Q: What does WC give for Mg2BaSb2O8 in R-3, rhombohedral?
A: The computed Eg is 2.3 eV.

Q: What does r2SCAN give for cubic cadmium peroxide ((110) plane strained biaxially by -3.6%)?
A: The frequency of the lowest Γ-point optical mode (negative values denote imaginary frequencies) is 70.12 cm-1, the average ε∞ is 3.909 and the static refractive index n(0) averaged over directions is 1.977.

Task: estimate the r2SCAN result for Ta2O5 (tantalum(V) oxide) in Pmmn, orthorhombic (10 GPa).
Answer: computed min. direct gap 3.320 eV
When Ta2O5 (Amm2) at ambient pressure is measured, the band gap is 4.0 eV (powder, diffuse reflectance).

Task: estimate the PET-OMAD-S (machine-learned potential) result for tetragonal diplatinum silicide ((100) plane strained biaxially by -2.4%).
Answer: frequency of the lowest Γ-point optical mode (negative values denote imaginary frequencies) 158.4 cm-1

Task: estimate the HSE06 result for InGaPAs in R3m (remark: without LO-TO splitting).
Answer: top zone-centre optical mode 361 cm-1

Q: What does PBEsol give for PtWV6 in I4/mmm, tetragonal?
A: The mean atomic volume is 13 Å3/atom.

Q: What does PET-OMat-S (machine-learned potential) give for SnAuMg4 in I422, tetragonal?
A: The mean atomic volume is 22 Å3/atom.

Task: estimate the r2SCAN result for SnHfS4 in Cmmm, orthorhombic.
Answer: mean atomic volume 23 Å3/atom

Q: What does PBEsol+D3(BJ) give for SnIn2ZnO6 in R3, rhombohedral?
A: The computed min. direct gap is 1.297 eV.

Q: What does PBEsol give for red zinc diphosphide ((001) plane strained biaxially by +2%)?
A: The computed Eg is 1.3 eV.
In experiments on unstrained ZnP2 (P43212), the band gap is 2.1 eV (single crystal, indirect gap).

Task: estimate the LDA result for CaSn2Se3 in Immm (+2.25% shear strain between [001] and [010]) (remark: without LO-TO splitting).
Answer: top zone-centre optical mode 197 cm-1

Q: What does RS-DDH give for Al2CO (aluminium monoxycarbide) in P-4m2, tetragonal ((001) plane strained biaxially by -1%)?
A: The computed min. direct gap is 2.474 eV.

Q: What does PBEsol give for Mg4HgCdS6 in P3m1, trigonal?
A: The computed min. direct gap is 1.137 eV.

Task: estimate the PBEsol result for Sn2Pb3Se2Te3 in R3m, rhombohedral.
Answer: mean atomic volume 30 Å3/atom

Task: estimate the SevenNet-0 (machine-learned potential) result for AuIr2Cr3Zr6 in Cmmm, orthorhombic (remark: without LO-TO splitting).
Answer: top zone-centre optical mode 241 cm-1

Q: What does r2SCAN give for heazlewoodite (nickel subsulphide)?
A: The electronic density of states near the Fermi level (within about 0.2 eV) is 0.397 states/eV per atom, the unscreened plasma energy averaged over polarisation directions is 3.182 eV, the ħω_p,ab is 3.157 eV, the Drude ħω_p (c-axis component) is 3.231 eV, the bulk resistivity × MFP, directional mean is 18.35 10⁻¹⁶ Ω m² and the ρ0λ within the basal plane is 18.71 10⁻¹⁶ Ω m².

Q: What does HSE06 give for rock-salt strontium monotelluride in Fm-3m, cubic (remark: doubtful: it includes the strain energy of another functional's geometry)?
A: The formation enthalpy is -1.9 eV per atom.

Q: What does optB88-vdW+SOC give for InCoFeV in F-43m, cubic (remark: not the ground state)?
A: The magnetic moment per atom is 0.3 Bohr magnetons per atom.

Q: What does HSE06 give for Cd3Pb2STe4 in R3m, rhombohedral?
A: The computed min. direct gap is 1.913 eV.

Task: estimate the LDA result for Mg3Hg2ZnTe6 in P3m1.
Answer: hole effective mass mh* harmonically averaged over directions 0.142 m_0

Q: What does LDA give for TiSTe in P-6m2, hexagonal (in the unit cell of MoSTe) (remark: doubtful)?
A: The magnetic moment per atom is 0.0 Bohr magnetons per atom.

Q: What does r2SCAN give for Pb2RbCsI6 in Pmn2_1, orthorhombic?
A: The average ε∞ is 4.366 and the static refractive index n(0) averaged over directions is 2.090.

Q: What does r2SCAN+D3(BJ) give for Zn5CdMgO7 in R3m, rhombohedral?
A: The computed min. direct gap is 0.852 eV.

Q: What does PBEsol give for LiK2OCl in P4/mmm, tetragonal?
A: The Hill-averaged shear modulus GH is 19.07 GPa, the Young's modulus (Voigt–Reuss–Hill average) is 47.38 GPa, the elastic constant C11 is 62.45 GPa, the elastic constant C12 is 13.31 GPa and the elastic constant C13 is 10.05 GPa.

Task: estimate the r2SCAN result for Sr2IrRuFe2Sn4 in C222 (on the lattice of Sr2IrRuFe2Ge4) (remark: doubtful; without LO-TO splitting).
Answer: top zone-centre optical mode 299 cm-1

Task: estimate the r2SCAN result for Ta4Hf4SiGe3 in Amm2, orthorhombic.
Answer: electronic density of states near the Fermi level (within about 0.4 eV) 0.421 states/eV per atom

Q: What does LAK give for MnFr2Cl6 in Fm-3m, cubic?
A: The computed Eg is 1.5 eV.

Task: estimate the HSE06 result for CoRhBaAs2 in I-4m2, tetragonal.
Answer: electronic density of states near the Fermi level (within about 0.2 eV) 0.390 states/eV per atom, Hill-averaged shear modulus GH 52.84 GPa, Young's modulus (Voigt–Reuss–Hill average) 131.7 GPa, elastic constant C11 173.9 GPa, elastic constant C12 56.58 GPa and elastic constant C13 56.92 GPa

Q: What does HSEsol+SOC give for Mg2SiTe4 in I-42m, tetragonal?
A: The computed Eg is 2.1 eV.

Q: What does PBEsol give for Cu2Sc2STe3 in C2 (+0.5% biaxial strain in the (100) plane)?
A: The mean atomic volume is 22 Å3/atom.

Q: What does r2SCAN give for Pb3Zn2Te5 in I-4m2, tetragonal?
A: The mean atomic volume is 39 Å3/atom.

Task: estimate the TM result for Pt5MgP in P4/mmm, tetragonal.
Answer: mean atomic volume 15 Å3/atom